Calculated properties

crystal, symmetry, system, method, remark, result, experiment
LuMn6Ge6, P6/mmm, -, PBE, -, lattice constant a 5.165 Å; lattice constant c 8.100 Å, "a = 5.215, c = 8.14 Å (diffraction)"
lanthanum lutetium oxide, R-3c, -, PBE, -, formation energy -3.41 eV/atom, -
TaNbP2, Imm2, +1% biaxial strain in the (001) plane, SevenNet-l3i5 (machine-learned potential), -, volume 16.2 Å³/atom, -
CsCl-type AlNi, -, -, PET-MAD-S 1.6 (machine-learned potential), without LO-TO splitting, highest zone-center phonon 303 cm-1, -